Hf2O7Sr3 [Pbcn, No. 60]; r2SCAN+rVV10; volume per atom: 14 A^3/atom
Mo8O32SnZr3 [C2, No. 5]; r2SCANh; volume per atom: 13 A^3/atom
Pd2Ta5 [I4/mmm, No. 139]; DFT-r2SCAN; volume per atom: 17 A^3/atom
Al2IrO6 [P321, No. 150]; DFT-r2SCAN; volume per atom: 9 A^3/atom
Cs2S4Zn3 [Ibam, No. 72]; DFT-HSE06; volume per atom: 26 A^3/atom
La3Mg5 [Cmmm]; DFT-r2SCAN; volume per atom: 30 A^3/atom
Ca4Cl3N3Sr2 [P-3m1, No. 164]; DFT-r2SCAN; volume per atom: 20 A^3/atom
Tm2AlSi2 [Immm]; DFT-r2SCAN; volume per atom: 19 A^3/atom; vs measured: volume = 19.32 Å³/atom (diffraction)
Al3Ca2Si [R-3m, No. 166]; DFT-r2SCAN; volume per atom: 20 A^3/atom
CrMnZr [Pm, No. 6]; DFT-r2SCAN; volume per atom: 17 A^3/atom
B2C2Y [P4/mbm, No. 127]; DFT-r2SCAN; volume per atom: 10 A^3/atom
Ga4O8Si [C2/m, No. 12]; DFT-HSE06; volume per atom: 10 A^3/atom
Ga2O9Si3 [P63/mcm, No. 193]; DFT-r2SCAN; volume per atom: 11 A^3/atom
BaBi2Pd2 [P21/m, No. 11]; r2SCAN+rVV10; volume per atom: 26 A^3/atom
Br32CaGa8Ge3 [C2/m, No. 12]; rev-vdW-DF2; volume per atom: 33 A^3/atom
Tb6HgSe4 [Cmcm]; r2SCAN+rVV10; volume per atom: 25 A^3/atom
CsGdHgTe3 [Cmcm, No. 63]; r2SCAN+rVV10; volume per atom: 37 A^3/atom
Hf3Pd5 [P4/mmm]; DFT-r2SCAN; volume per atom: 17 A^3/atom
Au3In3Pd2 [P4/mmm, No. 123]; r2SCAN+rVV10; volume per atom: 18 A^3/atom
Al2O7Si2 [C2/c, No. 15]; r2SCAN+rVV10; volume per atom: 10 A^3/atom
pyrite-type N2Si; DFT-r2SCAN; volume per atom: 7 A^3/atom
Ba2MnO4 [Pnma]; DFT-r2SCAN; volume per atom: 17 A^3/atom
Ga2O5Zn2 [R3m, No. 160]; DFT-r2SCAN; volume per atom: 11 A^3/atom
InS3Sm [Pnma, No. 62]; DFT-r2SCAN; volume per atom: 21 A^3/atom
C6F26IrO6OsSb4 [P1, No. 1]; r2SCAN+rVV10; volume per atom: 15 A^3/atom
Cu72ReSi23 [P-6m2, No. 187], no spin; DFT-r2SCAN; volume per atom: 12 A^3/atom
Ce2FeRu3 [R-3m, No. 166]; r2SCAN+rVV10; volume per atom: 17 A^3/atom
Mg16Ge7Si8CN32 [P1]; r2SCANh; volume per atom: 11 A^3/atom
Ga2GeO5 [Pnma]; DFT-r2SCAN; volume per atom: 12 A^3/atom
HfGa26As27 [F-43m]; DFT-r2SCAN; volume per atom: 23 A^3/atom
HgPd5Se [P4/mmm, No. 123]; DFT-r2SCAN; volume per atom: 17 A^3/atom
orthorhombic cobalt ditelluride [Pnnm, No. 58]; r2SCAN+rVV10; volume per atom: 22 A^3/atom; vs measured: volume = 21.60 Å³/atom (diffraction)